Computed values

PBE+rVV10L predicts that V3Se4 (C2/m) has a net spin moment of 0.28 μB/atom. Measurements on MnSb (P63/mmc) find a saturation moment per atom of 1.75 μB (0 K). DFT-PBE predicts that NiAs-type MnSb (P63/mmc) (spins alternating (10-10) planes) has a net spin moment of 0.00 μB/atom. vdW-DF-cx gives WVS2Se2 (P3m1) (+2% equibiaxial strain in (0001), other strain components zero) a net spin moment of 0.13 μB/atom. RPBE gives SrPbRu2O6 (I-42m) (+2% biaxial strain in the (110) plane) a net spin moment of 0.34 μB/atom. SCAN gives InFeO$_3$ (P6$_3$/mmc) (+1.8% shear, axes [0001] and [11-20]) a net spin moment of 0.96 μB/atom. TPSS gives Na$_4$Fe$_3$ZnAs$_4$ (Pmm2) a net spin moment of 0.69 μB/atom. DFT-PBE predicts that lacunar spinel Mo$_4$AlS$_8$ (F-43m) (under biaxial strain of +0.75% in the (001) plane) has a net spin moment of 0.00 μB/atom. DFT-PBEsol gives RuFe$_2$Pt (P4/mmm) ([110] axis strained uniaxially by +1.6%) a net spin moment of 0.00 μB/atom. When PtFe (P4/mmm) is measured, the saturation moment per atom is 1.7 μB (magnetization). DFT-r2SCAN gives PtFe (I41/amd) a net spin moment of 1.76 μB/atom. PBE+U gives Rb$_2$K$_2$Mn$_3$O$_5$ (P-1) a net spin moment of 0.00 μB/atom. DFT (LDA) predicts that Nb$_3$VSe$_8$ (P3m1) has a net spin moment of 0.06 μB/atom. PBE+U predicts that Li2Fe2SeO6 (C2/m) has a net spin moment of 0.00 μB/atom. DFT-PBE predicts that TiVP$_2$ (Imm2) (under biaxial strain of +0.8% in the (010) plane) has a net spin moment of 0.09 μB/atom. MS2 predicts that H$_{12}$CuSnN$_2$O$_6$ (P-1) (under biaxial strain of +1.5% in the (100) plane) has a net spin moment of 0.05 μB/atom. optB88-vdW gives Co$_3$Au (Pm-3m) ([111] axis strained uniaxially by +3%) a net spin moment of 1.24 μB/atom. DFT (LDA) gives CrPt$_2$CoO$_4$ (P-1) (under biaxial strain of +2.4% in the (010) plane) a net spin moment of 0.00 μB/atom. DFT-PBE predicts that Cr$_2$SiP$_4$ (Pnma) has a net spin moment of 0.00 μB/atom. DFT-PBE gives Co$_2$NiCu (I4/mmm) a net spin moment of 0.97 μB/atom. revPBE predicts that barium iron tantalate (P4/mmm) (using the Ba$_2$ScTaO$_6$ cell parameters) has a net spin moment of 0.44 μB/atom. DFT (LDA) predicts that Fe2RuPd2Ni3 (Pmm2) has a net spin moment of 1.05 μB/atom. vdW-DF gives Zr2CrCN2 (P-3m1) a net spin moment of 0.39 μB/atom. DFT-PBEsol predicts that FePdNi$_2$ (P4/mmm) has a net spin moment of 1.15 μB/atom. Measurements on unstrained MnNi3 (Cu3Au type (L1_2), Pm-3m) find a saturation moment per atom of 1.02 μB. DFT-PBEsol predicts that L12 MnNi3 (Pm-3m) (-0.5% biaxial strain in the (111) plane) has a net spin moment of 1.12 μB/atom. PBE+U predicts that Mn2OS (R-3m) (spins ferromagnetic) has a net spin moment of 2.48 μB/atom. LAK predicts that HfW2VO8 (P-4m2) (on the lattice of HfTi2VO8) has a net spin moment of 0.14 μB/atom. RPBE predicts that LaMnPS (P4/nmm) (at 12 GPa) has a net spin moment of 0.43 μB/atom. SCAN gives Ba3IrMn2O9 (R3m) (-4.5% biaxial strain in the (0001) plane) a net spin moment of 0.07 μB/atom. Experimentally, Co (close-packed cubic, Fm-3m) has a saturation moment per atom of 1.7 μB. DFT-PBE gives fcc cobalt metal (ferromagnetic) a net spin moment of 1.66 μB/atom. PBE+U gives GdBS$_3$ (Pna2$_1$) a net spin moment of 0.00 μB/atom. PBE+U gives Eu$_4$Pd$_{13}$Au$_9$ (P-6m2) a net spin moment of 1.08 μB/atom. DFT-PBEsol gives MnPtAs (F-43m) (ferromagnetic (111) planes stacked antiferromagnetically) a net spin moment of 0.00 μB/atom. When Ni (fcc, Fm-3m) is measured, the saturation moment per atom is 0.606 μB (0 K). SCAN predicts that hcp Ni (P63/mmc) has a net spin moment of 0.72 μB/atom.